| formula | symmetry | case | functional | result | observed |
|---|---|---|---|---|---|
| 4Hb-TaS2 | - | - | rev-vdW-DF2 | average volume per atom 19.0 Å3/atom | TaS2 (Fmm2): volume 35.06 Å³/atom (diffraction) |
| Ba3Si6O9N4 | P3 | - | HSE06 hybrid DFT | calculated direct gap Eg^dir 6.33 eV | - |
| CuZn2InSe4 | I-42m | - | r2SCAN+rVV10 with independent particles and HSE06's gap | variation of the optical absorption onset with polarisation 0.10 eV; high-frequency dielectric constant ε∞ in the independent-particle approximation 7.15; maximum theoretical power conversion efficiency (PCE) of a solar absorber layer 500 nm thick 30.5 %; absorption coefficient at 589 nm 5.54 per μm | - |
| ScZr2N3 | Immm | - | r2SCAN with the coupling to phonons | electronic heat capacity coefficient γel (r2SCAN functional) 5.33 mJ/(mol K²) | - |
| Zr6RuO | R-3 | - | r2SCAN meta-GGA | average volume per atom 20.3 Å3/atom | - |
| ordered Mg0.5Zn0.5S | Pna21 | - | HSE06 hybrid DFT | calculated energy gap 3.96 eV | - |
| CsSm2CuSe4 | Cmcm | - | r2SCAN+rVV10 | crystal density 6.06 g cm⁻³; formation energy with respect to competing phases -16 meV/atom | - |
| garnet-type Mn3Cr2Ge3O12 | - | - | r2SCAN+U, Reuss's bound at 300 K | B_Reuss at 300 K at the r2SCAN+U level 143.2 GPa | - |
| W2C | Pbcn | (121) surface | r2SCAN meta-GGA | vacuum work function 4.80 eV | W2C (phase not stated): work function 4.58 eV (Richardson constant 190 A/cm2K2) |
| CaTiGeO5 | C2/c | - | Boltzmann equation in r2SCAN | fraction of the phonon thermal conductivity carried by interband tunneling at 300 K (r2SCAN BTE) 35.53 %; ratio of maximum to minimum directional lattice thermal conductivity at 300 K from the Boltzmann transport equation with the r2SCAN functional 1.37; smallest principal value of the lattice thermal conductivity tensor at 300 K calculated with the r²SCAN functional 2.19 W m-1 K-1; mean fractional phonon linewidth at T = 300 K from r²SCAN Boltzmann transport calculations 6.13 %; average lattice thermal conductivity at 300 K from the Boltzmann transport equation with r2SCAN 2.66 W m-1 K-1 | - |
| Cu2MgSiSeS3 | Cm | - | r2SCAN+rVV10 | E_f -0.79 eV per atom | - |
| Ba8Pt5 | Amm2 | - | r2SCAN meta-GGA | average interband ε2 from 800 to 2500 nm 24.9; average C_abs/V of a small sphere in water (λ = 700–1350 nm) 11.2 μm² per μm³; average C_abs/V of a small sphere in water (λ = 400–700 nm) 19.2 μm² per μm³ | - |
| cavoite (CaV3O7) | - | - | r2SCAN+U | crystal density 3.53 g cm⁻³; formation energy with respect to competing phases 1 meV/atom | - |
| DyHfB4 | P6/mmm | - | r2SCAN with the coupling to phonons | electronic heat capacity coefficient γel (r2SCAN functional) 3.73 mJ/(mol K²) | - |
| Ra3Ru2O9 | R-3c | - | r2SCAN meta-GGA | crystal density 7.94 g cm⁻³; formation energy with respect to competing phases -35 meV/atom; cohesive energy 5.02 eV per atom | - |
| Ca3N | P63/mcm | wavelength: 1064, thickness: 10 | DFT (PBEsol) | a* (redness/greenness) 15; colour coordinate b* 10; CIELAB chroma 18; solar-weighted absorptance of a planar surface 50 %; luminous transmittance in daylight (10 nm film) 78 %; width of the photon-energy interval showing hyperbolic behaviour 0.00 eV | - |